formula, space group, case, functional, remark, result, experiment
copper tungsten sulfide (Cu₂WS₄), -, 2D form, PBEsol, -, lowest optical phonon at the zone centre (negative if imaginary) 93.09 cm⁻¹, -
tetragonal ordered Hf₀.₅Zr₀.₅O₂, "P-4m2, #115", "+3.38% shear, axes [110] and [001]", HSE06@PBE, -, theoretical band gap 6.30 eV, -
orthorhombic MoWZr, "Imma, #74", under biaxial strain of -0.5% in the (001) plane, EAM (force field), -, volume 18.3 Å³ per atom, -
monoclinic AlAs₂Ga₄InP₄, "Cm, #8", under biaxial strain of -1% in the (100) plane, PBEsol, doubtful, mean electron effective mass 0.28 electron masses, -
trigonal Al₂SSe₃Tl₂, "P3m1, #156", -, PBE+D3(BJ), -, volume 26.2 Å³ per atom, -
Si3Ge3P8, Pm, -, PBE, -, density 2.960 g/cm³; mean distance to the nearest neighbour 2.280 Å; lattice constant a 9.788 Å; lattice constant b 3.660 Å; lattice constant c 9.827 Å; β of the conventional cell 118.8 °, -
rhombohedral CoFeNi₂, "R3m, #160", -, MEAM (force field), without LO-TO splitting, highest zone-center phonon frequency 304 cm⁻¹, -
monoclinic ordered Si₁.₅Ge₀.₅C, "Pm, #6", -, PET-OMat-S (machine-learned potential), without LO-TO splitting, highest zone-center phonon frequency 774 cm⁻¹, -
half-Heusler HfNiSi, -, -, PW91, -, theoretical band gap 0.74 eV, -
cubic AgLi₂Sn, "F-43m, #216", 10 GPa, RPBE, -, density of states within about 0.2 eV of the Fermi level 0.222 states/eV per atom; mean Fermi velocity 11.34 10⁵ m/s, -
HfSeTe, -, "2D form, in-plane ε_xx = ε_yy = +4.8%", RPBE, doubtful, ionization potential 5.11 eV, -
monoclinic Br₃Sb₇, "C2/m, #12", -, PBE+D3(BJ), -, formation energy -0.06 eV per atom, -
LaYO3, P3m1, -, PBE, -, formation energy -3.43 eV per atom, -
tetragonal Mg₂N₄SiSn, "I-4, #82", -, PET-OMAD-S+D3(BJ) (machine-learned potential), -, elastic constant C44 113.8 GPa; Poisson's ratio (Hill average) 0.319; longitudinal speed of sound in a polycrystal 7.404 km/s; transverse speed of sound in a polycrystal 3.818 km/s; elastic Debye temperature 556.1 K, -
NaCrMo2O8, C2/c, -, r²SCAN, -, net magnetic moment 0.00 μB per atom, -
fcc titanium, -, -, PBEsol, -, elastic constant C44 58.41 GPa; Poisson's ratio (Hill average) 0.353; longitudinal speed of sound in a polycrystal 5.913 km/s; transverse speed of sound in a polycrystal 2.815 km/s; elastic Debye temperature 369.2 K, "Ti (P63/mmc): longitudinal speed of sound = 6260 m/s (293 K), transverse speed of sound = 3.125 km/s (polycrystal, 295 K); Ti (α (hcp), P63/mmc): Poisson's ratio = 0.33 (293 K); Ti (α, P63/mmc): Debye temperature = 420 K (calorimetric)"